monoclinic C4H16Cl4FeN2 (P21/c), 0.5 GPa by r2SCAN+rVV10 -> magnetic moment 0.15 μB/atom
CoCu (P-3m1) by rSCAN -> magnetic moment 0.90 μB/atom
monoclinic NaMnO2 (sodium manganese(III) oxide) (P2/c), -0.75% uniaxial deformation along [001] by DFT (PBEsol) -> magnetic moment 0.00 μB/atom
rhombohedral Cr2VHf2N5 (R3m) by mBEEF -> magnetic moment 0.59 μB/atom
tetragonal Mn2LaGeSi (I4mm), ferromagnetic by DFT (PBEsol) -> magnetic moment 0.70 μB/atom
rhombohedral HgCrO2 (R-3m), AFM ↑↓↑↓ by DFT (LDA) -> magnetic moment 0.00 μB/atom
CoPtPdCu (P4mm), spins parallel by OFR2 -> magnetic moment 0.62 μB/atom
tetragonal Au7Co (I4/mmm) by DFT (LDA) (remark: not the ground state) -> magnetic moment 0.21 μB/atom
tetragonal In3WMn4 (P4/mmm) by DFT (r2SCAN) -> magnetic moment 1.47 μB/atom
CrAsS4, atomically thin sheet by rev-vdW-DF2 -> magnetic moment 0.32 μB/atom
hexagonal AgFeO2 (silver iron oxide) (P63/mmc), up-up-down-down antiferromagnetic order by WC -> magnetic moment 0.00 μB/atom
tetragonal Ir2NpSi2 (P4/nmm) by WC (remark: not the ground state) -> magnetic moment 0.70 μB/atom
TiVO4 (I41md), +1% uniaxial strain along [100] by DFT (PBEsol) -> magnetic moment 0.17 μB/atom
orthorhombic CrTiHf2N4 (Pmm2), +1.6% (100) biaxial strain by DFT (LDA) -> magnetic moment 0.24 μB/atom
tetragonal Al3NiFe2 (P4/mmm), cell parameters taken from Fe2IrAl3 by DFT (PBEsol) -> magnetic moment 0.15 μB/atom
cubic double perovskite barium iron molybdenum oxide, -2.4% (110) biaxial strain by WC -> magnetic moment 0.40 μB/atom; vs experiment: unstrained Ba2FeMoO6 (Fm-3m): saturation moment per atom = 0.36 μB (powder, SQUID magnetometry)